Computed values

We ran PBEsol on lithium zirconium nitride (space group P-3m1) (uniaxial [11-20] strain of +2%) and found that its atomic volume is 10 A^3/atom.
We ran PW91 on B2 RuGa (space group Pm-3m) and found that its atomic volume is 14 A^3/atom. Experimentally, it has a volume of 13.64 Å³/atom (diffraction).
We ran PBEsol on AgSr3 (space group Pm-3m) and found that its atomic volume is 38 A^3/atom.
When C2NbZr (space group Pmmn) ((2+2) SL) is calculated with MACE-MPA-0 (machine-learned potential), the atomic volume is 12 A^3/atom.
When CHf2O (space group P-3m1) is calculated with PBE, the atomic volume is 12 A^3/atom.
When delafossite CuO2Sc (space group R-3m) ((10-10) in-plane biaxial strain of +2%) is calculated with PET-MAD-S 1.6 (machine-learned potential), the atomic volume is 13 A^3/atom. As measured, unstrained CuO2Sc (R-3m) has a volume of 12.75 Å³/atom (diffraction).
When boron nitride (space group F-43m) ((111) in-plane biaxial strain of +0.5%) is calculated with non-SCC DFTB (tight binding), the atomic volume is 6 A^3/atom. When unstrained BN (F-43m) is measured, the volume is 5.91 Å³/atom (diffraction).
When Janus SSeSn ((0001) in-plane biaxial strain of +3%) is calculated with r2SCAN+D3(BJ), the atomic volume is 25 A^3/atom.
When fcc rhodium metal is calculated with PBEsol, the atomic volume is 14 A^3/atom. Experiment gives it a volume of 13.75 Å³/atom (diffraction).
We ran LDA on GaIn2P3 (space group P3m1) and found that its atomic volume is 23 A^3/atom.
When NiRuSi2Zr (space group I-4m2) is calculated with PET-OMAD-S (machine-learned potential), the atomic volume is 14 A^3/atom.
When α-tin ((001) in-plane biaxial strain of -3%) is calculated with PBEsol, the atomic volume is 34 A^3/atom. In the lab, unstrained Sn (Fd-3m) shows a volume of 34.19 Å³/atom (diffraction).
We ran PBEsol on RuRhAl2 (space group P4/mmm) (1 + 1 superlattice) and found that its atomic volume is 13 A^3/atom.
We ran optB88-vdW on BaSi2Zn2 (space group I4/mmm) and found that its atomic volume is 21 A^3/atom.
We ran LDA on YAlN2 (space group P3m1) (+3% biaxial strain in the (0001) plane) and found that its atomic volume is 14 A^3/atom.
We ran PBE on B2 AuY (space group Pm-3m) and found that its atomic volume is 23 A^3/atom. Measurements on AuY (Pm-3m) find a volume of 22.54 Å³/atom (diffraction).